Computed values

Q: What does GGA-PBE give for the (010) surface of PdSe2 (space group Pa-3) (6.3 Å film)?
A: The E<sub>vac</sub> − E<sub>F</sub> is 5.11 eV.
When PdSe2 (puckered pentagonal layered, Pbca) is measured, the work function is 4.88 eV (film, 20 layers, Kelvin probe force microscopy).

Task: estimate the r²SCAN result for the Ni<sub>3</sub>Fe(100) surface (space group #59) (thickness t = 8.0 Å).
Answer: E<sub>vac</sub> − E<sub>F</sub> 5.05 eV

Task: estimate the GGA-PBEsol result for the Zr<sub>4</sub>AgCu(100) surface (space group #12) (thickness t = 17.1 Å).
Answer: E<sub>vac</sub> − E<sub>F</sub> 3.86 eV

Task: estimate the RPBE result for the delta-TiN(001) surface (thickness t = 4.2 Å).
Answer: E<sub>vac</sub> − E<sub>F</sub> 2.20 eV
When TiN (Fm-3m) is measured, the work function is 3.75 eV.